First-principles data

| formula | symmetry | system | theory | remark | result | experiment |
|---|---|---|---|---|---|---|
| NaSc2HfTaN5(001) | #8 | - | r2SCAN | - | surface energy γ 1.51 J/m² | - |
| MoAlB MAB phase | - | - | r2SCAN | - | formation energy per atom -0.48 eV/atom | formation enthalpy -132 kJ/mol (layered orthorhombic MoAlB, ceramic, 298 K, thermal analysis and calorimetry with literature data for MoB and Al) |
| Y$_{3}$GeTe$_{2}$ | Immm | - | r2SCAN+rVV10 | - | net magnetic moment μ 0.00 μB per atom | - |
| Ac$_{3}$BiSe$_{3}$ | R3c | - | HSE06 | - | theoretical minimum direct energy gap 1.18 eV; theoretical band gap in the presence of spin-orbit coupling 0.81 eV | - |
| ordered Cd$_{0.25}$Zn$_{0.75}$In$_{0.5}$Al$_{0.5}$AsS | Cmm2 | - | r2SCAN | - | net magnetic moment μ 0.00 μB per atom | - |
| Ba$_{2}$InO$_{3}$Cl | P4/nmm | - | r2SCAN+rVV10 | - | net magnetic moment μ 0.00 μB per atom | - |
| Fe$_{5}$Al$_{6}$ | Immm | - | r2SCAN | - | formation energy per atom -0.20 eV/atom | - |
| filled skutterudite TbFe4P12(301) | - | spin polarisation off | r2SCAN | - | surface energy γ 1.64 J/m² | - |
| FeAl3 | P42/mnm | - | r2SCAN | - | theoretical band gap 0.28 eV | - |
| MoOF$_{4}$ | I4 | - | r2SCAN+rVV10 | - | mass density 3.94 g/cc; decomposition energy (negative if stable) -36 meV per atom; E$_{coh}$ per atom 4.70 eV/atom | - |
| SrAgSi | P$\bar{6}$m2 | - | PBEsol | - | mass density 5.22 g/cc; decomposition energy (negative if stable) 83 meV per atom; DOS(E$_{F}$) 0.44 per eV per atom | - |
| Li6Ba8Mg2NF23 | Immm | (110) surface | G₀W₀@r2SCAN, with the vacuum from r2SCAN | about 1.3 eV more on a face of like energy | EA (G0W0) -0.87 eV; IP (G0W0, most stable surface) 4.32 eV | - |
| NiAs$_{2}$O$_{4}$ | P4$_{2}$/mbc | - | r2SCAN | - | average volume per atom 13.7 A^3/atom | - |
| Ti3Ga2N2 | P-3m1 | - | r2SCAN | - | B$_{0}$ 162 GPa | - |
| TlAuSe | Cmcm | (110) facet, slab: large | the study of adsorption in HSE06 (starting from r2SCAN's structures) | - | sulfur adsorption energy calculated with the HSE06 hybrid functional 0.47 eV | - |
| Ca$_{2}$MoTeO$_{8}$ | P2 | - | r2SCAN | - | average volume per atom 12.9 A^3/atom | - |
| LaAgAlTaO6 | P4/nmm | - | r2SCAN | - | net magnetic moment μ 0.00 μB per atom | - |
| TiWO5 | P4/n | (111) surface | r2SCAN+U+rVV10 | - | surface energy γ 0.78 J/m² | - |
| Y$_{4}$GaN$_{3}$ | P6$_{3}$/mmc | (20$\bar{2}$3) facet | r2SCAN | - | surface energy γ 1.50 J/m² | - |
| TaNb$_{2}$Ga$_{2}$C$_{2}$ | P$\bar{3}$m1 | - | r2SCAN | - | average volume per atom 14.3 A^3/atom | - |
| K2AgNbS4 | Fddd | - | r2SCAN+rVV10 | - | average volume per atom 27.4 A^3/atom | volume 27.62 Å³/atom (diffraction) |
| ordered Sr$_{0.5}$Ca$_{0.5}$WO$_{4}$ | I$\bar{4}$ | - | r2SCAN | - | formation energy per atom -2.87 eV/atom | - |
| ScCuSn | F-43m | - | r2SCAN | - | mean formation energy of a set of vacancies 2.01 eV | - |
| CdPa$_{2}$O$_{6}$ | P$\bar{3}$1m | no spin | r2SCAN | - | formation energy per atom -3.14 eV/atom | - |